[DFT (PBEsol)] NaNCO (R3m), -2.4% biaxial strain in the (0001) plane: volume = 13.7 Å³/atom; vs observed: unstrained NaNCO (R3m): volume = 13.93 Å³/atom (diffraction)